crystal & space group & system & theory & remark & result & experimental value \\
\hline
tetragonal HfAl$_2$PbO$_6$ & P4/mmm, No. 123 & - & MACE-MPA-0 (machine-learned potential) & without LO-TO splitting & highest zone-center phonon 841 cm⁻¹ & - \\
orthorhombic Hf$_3$SiO$_8$ & Immm, No. 71 & under biaxial strain of -1.5% in the (100) plane & DFT-PBEsol & - & theoretical band gap 2.71 eV & - \\
Zn2CdHgTe4 & P-42m & - & Stillinger-Weber (force field) & - & elastic constant C44 19.76 GPa & - \\
tetragonal Cd$_2$Sn$_3$MgO$_6$ & P4mm, No. 99 & at p = 1.5 GPa & PBE+D3(BJ) & - & electron effective mass 1.24 electron masses & - \\
orthorhombic ordered Hf$_{0.25}$Zr$_{0.5}$Ti$_{0.25}$Si & Pmm2, No. 25 & at p = 6 GPa & DFT-r2SCAN & - & density of states within about 0.2 eV of the Fermi level 0.363 states/eV per atom & - \\
tetragonal LaCa$_3$Ge$_8$ & P-4m2, No. 115 & - & DFT-r2SCAN & - & formation energy -0.53 eV per atom & - \\
orthorhombic TiBaO$_3$ & Amm2, No. 38 & uniaxial [010] strain of +3% & DFT-PBE & - & volume 13.9 Å³ per atom & unstrained TiBaO3 (Amm2): volume = 12.85 Å³/atom (diffraction) \\
tetragonal TiSnCa$_2$O$_6$ & P4/mmm, No. 123 & - & rigid-ion Morse (force field) & - & lowest optical phonon at the zone centre (negative if imaginary) 72.55 cm⁻¹ & - \\